Calculated properties

revTPSS gives chalcopyrite CuAlS2 [I-42d] a bulk modulus B of 85 GPa. Measurements on it find a bulk modulus of 99 GPa (300 K, X-ray diffraction under pressure).
hybrid DFT (HSE06) gives La4InSbS9 [P4_12_12] (at the r2SCAN geometry) a calculated band gap of 3.20 eV. In experiments on La4InSbS9 (P41212), the optical gap is 2.07 eV.
BEEF-vdW gives Ti2SnC MAX phase [P63/mmc] a single-crystal elastic constant C33 of 257 GPa, a single-crystal elastic constant C44 of 95.5 GPa and a single-crystal elastic constant C66 of 88.9 GPa.
PBE0 gives L12 CoPt3 a single-crystal elastic constant C33 of 282 GPa, a single-crystal elastic constant C44 of 127 GPa and a single-crystal elastic constant C66 of 127 GPa. In the lab, CoPt3 (Pm-3m) shows a C44 of 102 GPa (L12 ordered (Cu3Au type), single crystal, 300 K, inelastic neutron scattering).
MS2 predicts that C15 HfCo2 [Fd-3m] has a magnetic moment per atom of 0.60 Bohr magnetons per atom.
vdW-DF2 predicts that L21 Ni2TaAl has a lattice constant a of 6.093 Å. In the lab, it shows a = 5.96 Å.
BEEF-vdW, with its ensemble's spread gives Cr5B3 (chromium boride) [I4/mcm] an enthalpy of formation of -0.40 eV atom⁻¹. Experiment gives it a formation enthalpy of -248.9 kJ/mol (tetragonal, 298 K).
rev-vdW-DF2 gives orthorhombic LaGaO3 [Pnma] a V/N of 12.0 Å³ per atom. In the lab, it shows a volume of 11.74 Å³/atom (diffraction).
r²SCANh predicts that ZnB12O14(OH)10 [P2_1/c] (cell and ions relaxed in r2SCAN+rVV10) has a calculated band gap of 7.52 eV.
RPBE gives Nd10OSe14 [I4_1/acd] an enthalpy of formation of -1.90 eV atom⁻¹.
DFT-LDA predicts that B19 MoPt has a V/N of 14.6 Å³ per atom.
G₀W₀@r²SCAN with spin-orbit coupling gives CoGa2O4 (cobalt gallium oxide) [Imma] (r2SCAN+U relaxed structure) a calculated band gap of 2.19 eV. As measured, CoGa2O4 (spinel, Fd-3m) has an optical gap of 3.55 eV (single crystal, pseudo-direct, optical absorption).